Simulation summary

SevenNet-l3i5 (machine-learned potential) run on Au₂Al₂GeO₆ (space group C2/m, No. 12) finished: formation energy = -1.78 eV/atom
rVV10+SOC run on MgTi₃Fe₄ (space group R3̄m, No. 166) finished: density of states within about 0.2 eV of the Fermi level = 0.959 states/eV per atom, largest spin moment on one atom = 0.739 μB, largest orbital moment on one atom, in size = 0.047 μB
DFT-PBEsol run on TiAl₂ (space group Cmmm, No. 65), shear strain of +2.25% between the [001] and [010] directions finished: reflectance at 589 nm = 55.96 %, refractive index at 589 nm = 3.103, extinction coefficient at 589 nm = 3.369, refractive index at 193 nm = 1.175, extinction coefficient at 193 nm = 3.157
DFT-PBEsol run on CsNiIrCl₆ (space group P312, No. 149) finished: net magnetic moment = 0.22 μB/atom
DFT (r2SCAN) run on K₆Na₆BiAs₃ (space group Cm, No. 8) finished: density = 2.608 g/cm³, mean distance to the nearest neighbour = 3.196 Å, lattice constant a = 22.60 Å, lattice constant b = 5.364 Å, lattice constant c = 9.281 Å, β of the conventional cell = 114.1 °
r2SCAN-L run on SrAsH (space group R3m), +1.5% biaxial strain in the (0001) plane finished: onset of strong absorption (10 per μm) = 2.108 eV, reflectance at 589 nm = 30.34 %, refractive index at 589 nm = 3.384, extinction coefficient at 589 nm = 0.462, refractive index at 193 nm = 1.808, extinction coefficient at 193 nm = 1.805
MACE-MPA-0 (machine-learned potential) run on RbKTe₅ (space group Cm, No. 8) (remark: without LO-TO splitting) finished: highest zone-center phonon frequency = 140 cm-1
DFT-PBEsol run on Sr₃Zn₂P₄ (space group C2/m, No. 12) finished: volume = 22.2 Å³/atom
PET-OMat-S (machine-learned potential) run on YPdMn (space group Pmma, No. 51) (remark: not the ground state; doubtful: it relaxed to a cell whose proportions differ from the given one's by over 8%) finished: volume = 20.2 Å³/atom
MS0 run on TiSnPtS₆ (space group P3m1, No. 156) finished: mean electron effective mass = 0.96 m_e
r2SCANh run on RbCrSe₂ (space group C2/c, No. 15) finished: computed band gap = 1.53 eV
PET-OMat-S (machine-learned potential) run on Co2Pd8Ga (space group C2/m) finished: bulk modulus = 149 GPa
MACE-MPA-0 (machine-learned potential) run on Y₄PdCu₂Zn (space group R3̄m, No. 166) finished: shear modulus (Hill average) = 33.34 GPa, Young's modulus (Hill average) = 86.12 GPa, elastic constant C11 = 114.1 GPa, elastic constant C12 = 47.22 GPa, elastic constant C13 = 44.72 GPa, elastic constant C33 = 118.6 GPa
rev-vdW-DF2 run on CaPbTl₂Se₂Cl₂ (space group R3m, No. 160) finished: formation energy = -1.20 eV/atom
SCAN+rVV10 run on TaSi3CGe3 (space group P3m1) finished: volume = 18.4 Å³/atom
hybrid DFT (HSE06) run on SrB₂PbO₆ (space group R3̄, No. 148), (0001) biaxial strain, ε = +3% finished: computed band gap = 3.53 eV
hybrid DFT (HSE06) run on Pd₂CuIn (space group P4/mmm, No. 123) finished: computed band gap = 0.00 eV
DFT-PBEsol run on Ba₂MgSb₂ (space group P3̄m1, No. 164) finished: density = 4.783 g/cm³, mean distance to the nearest neighbour = 3.310 Å, lattice constant a = 5.526 Å, lattice constant c = 7.122 Å, mean distance from the Mg site to its 12 nearest neighbours = 3.636 Å
MACE-MPA-0 (machine-learned potential) run on Ba₃MgRh₂O₈ (space group P3̄m1, No. 164) finished: formation energy = -1.82 eV/atom
SevenNet-l3i5 (machine-learned potential) run on ZnBe₄S₂Se₃ (space group I4̄m2, No. 119) finished: volume = 17.4 Å³/atom
DFT (LDA) run on CoAuAg4Sn6 (space group P-3m1), on the lattice of CoAuCu4Sn6 finished: computed band gap = 0.00 eV
MS2 run on Zr₃Ru (space group Pm3̄n, No. 223) finished: density of states within about 0.2 eV of the Fermi level = 1.427 states/eV per atom
PET-OMat-S (machine-learned potential) run on Sc3Sn3Si2 (space group P-62m) finished: volume = 21.3 Å³/atom
DFT-PBEsol run on HfRh₃B (space group Pm3̄m, No. 221), lattice parameters set to LaRh₃B values finished: longitudinal speed of sound in a polycrystal = 4.760 km/s, transverse speed of sound in a polycrystal = 2.649 km/s, elastic Debye temperature = 355.6 K
DFT-PBEsol run on Zr₂MnZn (space group P4/mmm, No. 123), at p = 7.5 GPa finished: volume = 15.8 Å³/atom
DSH run on Ba2ZnO3 (space group Immm), -1% uniaxial strain along [100] finished: computed smallest direct gap = 3.272 eV
DFT (r2SCAN) run on Sr₂ZrNi₃Sb₄ (space group P4̄m2, No. 115) finished: density of states within about 0.2 eV of the Fermi level = 0.453 states/eV per atom, shear modulus (Hill average) = 14.39 GPa, Young's modulus (Hill average) = 40.70 GPa, elastic constant C11 = 120.5 GPa, elastic constant C12 = 55.35 GPa, elastic constant C13 = 57.41 GPa
SevenNet-0 (machine-learned potential) run on Cu₄Ag₅ (space group I4/mmm, No. 139) finished: bulk modulus = 102 GPa
AM05 run on LaAu (space group Pm3̄m, No. 221) (remark: doubtful: it includes the strain energy of another functional's geometry) finished: energy relative to the Pnma structure = 57.59 meV/atom
DFT-PBEsol run on HfTa4N4 (space group I4/m), on the lattice of HfZr4N4 finished: density of states within about 0.2 eV of the Fermi level = 0.372 states/eV per atom
AM05 run on SrNiSe₃ (space group P6₃mc, No. 186) (remark: doubtful) finished: volume = 21.8 Å³/atom
DFT (r2SCAN) run on orthorhombic iron disilicide, (100) biaxial strain, ε = +3% finished: hole mass (harmonic mean over directions) = 0.268 m_e, energy relative to the unstrained cell = 31.04 meV/atom, mean in-plane stress, positive in tension = 12.81 GPa; vs experimental value: unstrained FeSi2 (Cmce): hole mass 0.9 m_e (multi-band fit to Udono's measured conductivity)